{"formula": "Y2Co3Ge", "sg": "R-3m", "xc": "MS0", "electronic DOS in a window of about ±0.4 eV centered on the Fermi energy [states/eV per atom]": 0.919}
{"formula": "Ga₂IrLaRu(100) surface", "sg": "I4̄m2", "case": "4.4 Å thick layer", "xc": "r2SCAN", "electronic DOS in a window of about ±0.2 eV centered on the Fermi energy [states/eV per atom]": 0.687}
{"formula": "GaSBr", "sg": "Pmn21", "case": "Al substituting for Ga, 1 in 8", "xc": "HSE06+D3", "calculated widest DOS gap near the Fermi level E_F [eV]": 3.475, "calculated ε(lowest unoccupied) − ε(highest occupied) [eV]": 3.475}
{"formula": "Ni₄Zn(110) surface", "sg": "I4/m", "case": "11.7 Å thick layer", "xc": "vdW-DF2", "magnetization M [μB per atom]": 0.31}
{"formula": "Ca₂GaInN₂", "sg": "P4mm", "case": "substitutional Yb impurity at the Ca site (site 1 of 2), 1 of 8 replaced", "xc": "r2SCAN+SOC", "remark": "doubtful: a missing or small moment may come from starting with too little spin, or none", "electronic DOS in a window of about ±0.4 eV centered on the Fermi energy [states/eV per atom]": 0.480}
{"formula": "MnIrCoAl", "sg": "F-43m", "xc": "PBEsol+DMFT", "largest local d moment surviving at long times in the paramagnet [Bohr magnetons]": 3.440, "largest instantaneous d-shell magnetic moment [Bohr magnetons]": 3.629}
{"formula": "PbSnTe2", "case": "(11-20) film, about 9 Å thick ({110} on the underlying cubic axes), with S for the outermost Te", "xc": "HISS", "calculated minimum direct energy gap [eV]": 1.410}
{"formula": "AlIn₄N₅(100) surface", "sg": "I4̄m2", "case": "5.1 Å thick layer", "xc": "PBEsol", "remark": "doubtful: the cells may differ in a second way, such as a distortion that only some of them made, so their differences needn't come from the stated change", "surface energy γ [J/m2]": 1.65}
{"formula": "WMo2S5Te", "sg": "Cm", "case": "sheet, 1 layer", "xc": "HSE12s", "calculated band-gap energy [eV]": 1.94}
{"formula": "Ca₃O₆W", "sg": "R3̄", "case": "substitutional S impurity at the O site (site 2 of 2), 1 of 24 replaced", "xc": "HSE06", "calculated widest DOS gap near the Fermi level E_F [eV]": 3.833, "calculated ε(lowest unoccupied) − ε(highest occupied) [eV]": 3.833, "expt.": "undoped Ca3O6W (P21/c): band gap 3.6 eV (powder, diffuse reflectance)"}
{"formula": "CsKNa₂Te₂", "sg": "P3̄m1", "xc": "r2SCAN", "volume [Å³/atom]": 37.7}
{"formula": "V2CdBr6", "case": "Hf substituting for V in a sheet, 1 in 10", "xc": "MACE-MPA-0 (machine-learned potential)", "energy of substitution [eV]": -0.54}
{"formula": "Sr2Mg5Ag5", "sg": "Pmmm", "xc": "r2SCAN", "a-axis length [Å]": 4.649, "lattice constant b [Å]": 5.975, "cell length c [Å]": 10.11, "theoretical density [g/cm3]": 4.942, "nearest-neighbor distance averaged over all atoms [Å]": 2.944, "mean bond length at the Sr site for 18-fold coordination [Å]": 3.643}
{"formula": "Ge₄Ir₃La₂Rh", "sg": "P4̄m2", "case": "neutral Ir-on-Ge antisite defect (site 3 of 3), periodic cell with 30 atoms", "xc": "optB88-vdW", "electronic DOS in a window of about ±0.4 eV centered on the Fermi energy [states/eV per atom]": 0.559}
{"formula": "Ga₃Mg₄Pt₂", "sg": "C2/m", "xc": "OFR2", "remark": "doubtful: it includes the strain energy of another functional's geometry", "heat of formation [eV per atom]": -0.53}
{"formula": "Au₂Ge₃InMg₃", "sg": "Cm", "xc": "PBEsol", "mean bond length at the Ge site for 4-fold coordination [Å]": 2.612, "mean bond length at the In site for 4-fold coordination [Å]": 2.757}
{"formula": "CaGe₂MgNi", "sg": "I4̄m2", "case": "neutral Mg-on-Ni antisite defect, 25-atom cell, chemical potentials of the pure elements", "xc": "PBEsol", "defect formation enthalpy ΔH_f [eV]": 0.03}
{"formula": "NaO", "sg": "P63/mmc", "case": "(11-20) surface, 3.7 Å film", "xc": "TASK", "E_vac − E_VBM [eV]": 1.89}
{"formula": "Ca₃CuIn₃Si₂", "sg": "P6̄2m", "xc": "r2SCAN+D3(BJ)", "electronic DOS in a window of about ±0.2 eV centered on the Fermi energy [states/eV per atom]": 0.217}
{"formula": "FeGeOSe", "sg": "Pca21", "case": "sheet, 2 layers", "xc": "BEEF-vdW", "remark": "not the ground state; doubtful: the cells may differ in a second way, such as a distortion that only some of them made, so their differences needn't come from the stated change", "cleavage energy E_cl [J/m2]": 0.07}
{"formula": "Nb2Ru3Al", "sg": "P4/mmm", "case": "(110) surface, 8.7 Å film", "xc": "r2SCAN", "E_vac − E_F [eV]": 4.47}
{"formula": "BaO₄W(001) surface", "sg": "P2₁/m", "case": "21.8 Å thick layer", "xc": "HSE06", "calculated band-gap energy [eV]": 3.90}
{"formula": "YZr2Zn", "sg": "P4mm", "case": "(110) surface, 9.3 Å film", "xc": "r2SCAN+SOC", "electronic DOS in a window of about ±0.2 eV centered on the Fermi energy [states/eV per atom]": 1.263}
{"formula": "AsF₆K(010) surface", "sg": "C2/m", "case": "15.4 Å thick layer", "xc": "PET-MAD-S 1.6 (machine-learned potential)", "surface energy γ [J/m2]": 0.10}
{"formula": "Cd₃Hg₂Te₅", "sg": "Cm", "case": "neutral Cd self-interstitial, 30-atom cell, chemical potentials of the pure elements", "xc": "MS-B86bl", "remark": "doubtful: it includes the strain energy of another functional's geometry", "defect formation enthalpy ΔH_f [eV]": 0.83}
{"formula": "NaSr2RuO6", "sg": "P21/c", "case": "neutral Ru vacancy, 40-atom cell, from the pure elements", "xc": "PBEsol", "defect formation enthalpy ΔH_f [eV]": 11.86}
{"formula": "AuSe₅Y₆(010) surface", "sg": "C2/m", "case": "18.2 Å thick layer", "xc": "vdW-DF-C09", "electronic DOS in a window of about ±0.2 eV centered on the Fermi energy [states/eV per atom]": 0.393}
{"formula": "Ba₂CoO₆W", "sg": "Fm3̄m", "case": "substitutional Cr impurity at the Co site, 1 of 4 replaced", "xc": "r2SCAN", "electronic DOS in a window of about ±0.4 eV centered on the Fermi energy [states/eV per atom]": 0.192, "spin polarisation of the electronic states near the Fermi level [%]": -98.51, "cell spin magnetic moment [Bohr magnetons]": 11, "max. atomic spin moment m_s [Bohr magnetons]": 2.750}
{"formula": "Al₄Bi₂O₉", "sg": "Pbam", "case": "substitutional Cr impurity at the Bi site, 1 of 4 replaced", "xc": "HSE06", "calculated widest DOS gap near the Fermi level E_F [eV]": 3.700, "calculated ε(lowest unoccupied) − ε(highest occupied) [eV]": 3.700, "cell spin magnetic moment [Bohr magnetons]": 3}
{"formula": "Cd₂SSe(100) surface", "sg": "Pmmn", "case": "3.9 Å thick layer", "xc": "r2SCAN+D3(BJ)-ATM", "EA [eV]": 4.18}
{"formula": "AgAu₂In₂", "sg": "Pmmn", "case": "neutral vacancy on the Au sublattice (next to 2 Ag and 6 In), periodic cell with 30 atoms", "xc": "vdW-DF-cx", "electronic DOS in a window of about ±0.4 eV centered on the Fermi energy [states/eV per atom]": 0.343}
{"formula": "HgMgS₃Zn(010) surface", "sg": "Imm2", "case": "8.0 Å thick layer", "xc": "HSE12s", "calculated minimum direct energy gap [eV]": 2.584}